With WC, we obtain for antifluorite Rb2Te (Fm-3m) a mean electron mass of 0.30 m_e.

With DFT-PBEsol, we obtain for Rb2HgO2 (I4/mmm) (remark: doubtful) a mean electron mass of 0.75 m_e.

Calculations on c-BN (+2% equibiaxial strain in (110)) with mBJ yield a mean electron mass of 0.40 m_e.

Calculations on cubic BAs with BLYP yield a mean electron mass of 0.32 m_e.

Calculations on K2O6BrCl (R3m) with DFT (r2SCAN) yield a mean electron mass of 0.92 m_e.

Calculations on T2-MgAl2C2 (P-3m1) (at 2 GPa) with DFT (r2SCAN) yield a mean electron mass of 0.35 m_e.

With DFT (LDA), we obtain for ordered Sc0.5In0.5N (R3m) a mean electron mass of 0.21 m_e.

Calculations on half-Heusler ScNiSb (F-43m) with DFT-PBEsol (remark: doubtful: the gap is so narrow that the bands may be inverted) yield a mean electron mass of 0.80 m_e.

With GLLB-SC, we obtain for AlH3 (R-3c) (at 15 GPa) a mean electron mass of 0.37 m_e.

Calculations on sellaite (MgF2) (at 4 GPa) with DFT-PBEsol yield a mean electron mass of 0.53 m_e.

Calculations on NaNO2 (Imm2) (-0.5% biaxial strain in the (010) plane) with DFT (LDA) yield a mean electron mass of 2.43 m_e.

Calculations on O3-NaCoO2 with mBJ yield a mean electron mass of 1.85 m_e.

With DFT-PBEsol, we obtain for ordered Sc0.25In0.25Al0.5N (P4mm) (remark: doubtful) a mean electron mass of 0.26 m_e.

Calculations on tetragonal PbTiO3 (P4mm) (at 15 GPa) with DFT-PBEsol (remark: doubtful) yield a mean electron mass of 0.64 m_e.

Calculations on Na2In2Se3S (Cm) with DFT-PBEsol (remark: doubtful) yield a mean electron mass of 0.35 m_e.

Calculations on Rb4IBr3 (Pm-3m) with DFT-PBEsol yield a mean electron mass of 0.36 m_e.

Experimentally, CdSe (F-43m) has an electron mass of 0.119 m_e (film, doped, 10.5 nm, 4.2 K, cyclotron resonance). Calculations on zinc-blende CdSe (+1% biaxial strain parallel to (001), zero out-of-plane strain) with GLLB-SC yield a mean electron mass of 0.09 m_e.

Calculations on Li8TeS3 (Pm-3m) with DFT-PBEsol yield a mean electron mass of 0.39 m_e.

With TASK, we obtain for wurtzite BeO (P63mc) (at 12 GPa) a mean electron mass of 0.60 m_e.

Experimentally, ZnTe (F-43m) has an electron mass of 0.12 m_e (average weighted mass). With WC, we obtain for ZnTe (F-43m) a mean electron mass of 0.08 m_e.

Calculations on Li2ZrN2 (P-3m1) (-0.8% equibiaxial strain in (0001)) with DFT-PBEsol yield a mean electron mass of 0.67 m_e.

Calculations on ordered Sc0.5Ga0.5N (R-3m) (at 16 GPa) with DFT (LDA) yield a mean electron mass of 0.47 m_e.

Calculations on ordered Ge0.5Si0.5C (P-4m2) (uniaxially strained by +1% along [001]) with DFT-PBEsol yield a mean electron mass of 0.30 m_e.

With WC, we obtain for Cs2AgSbCl6 double perovskite (Fm-3m) (+3.6% biaxial strain in the (111) plane, other dimensions held) a mean electron mass of 0.36 m_e.